Computed values

At the PET-OMat-S (machine-learned potential) level, Fe6Cu3PdMn2 (P4/mmm) shows an E_f of 0.10 eV/atom. At the GGA-PBEsol level, Ba3ZrTi2O9 (Pmm2) shows a m_e* of 0.71 m_0. At the HSEsol level, Ba2TiSnO6 (Fm-3m) shows a computed smallest valence-to-conduction band gap at the same k-point of 4.464 eV. At the MN12-SX level, Hg5ZnS4TeSe (Pm) (remark: doubtful: the k-points may have missed a band edge, or a crossing of bands) shows a computed smallest valence-to-conduction band gap at the same k-point of 0.250 eV. At the evGW0@r2SCAN level, Zr3S5Se (R3) shows a computed smallest valence-to-conduction band gap at the same k-point of 2.336 eV. According to PET-OMat-S (machine-learned potential), V4CrMo (Cmmm) has a volume per atom of 13.5 Å³/atom. According to OFR2, Tl2AgRhCl6 (Fm-3m) has an E_f of -0.88 eV/atom. According to DFT-LDA, D022 NbPd3 (I4/mmm) (-1.2% biaxial strain in the (001) plane) has a volume per atom of 14.4 Å³/atom. Experiment gives unstrained NbPd3 (I4/mmm) a volume of 15.01 Å³/atom (diffraction). At the DD-RSH-CAM level, MgHg2Zn3Te6 (Pmm2) (at 2 GPa) shows a computed smallest valence-to-conduction band gap at the same k-point of 1.577 eV. According to HSE, Ga2Al4P5As (P3m1) (-4.5% biaxial strain in the (0001) plane) has a photon energy at which the absorption coefficient reaches 10 μm⁻¹ of 3.981 eV, an optical reflectivity at a wavelength of 589 nm of 23.99 %, an index of refraction n for 589 nm light of 2.920, an extinction coefficient k at 589 nm of 0.000, an index of refraction n for 193 nm light of 2.402 and an extinction coefficient k at 193 nm of 3.188. At the GGA-PBEsol level, MoCo2Ni (P4/mmm) shows an E_f of -0.03 eV/atom. At the AM05 level, CoIn6 (P4/mmm) shows a density of electronic states g(E) within roughly 0.2 eV on either side of the Fermi level of 0.638 states/eV per atom.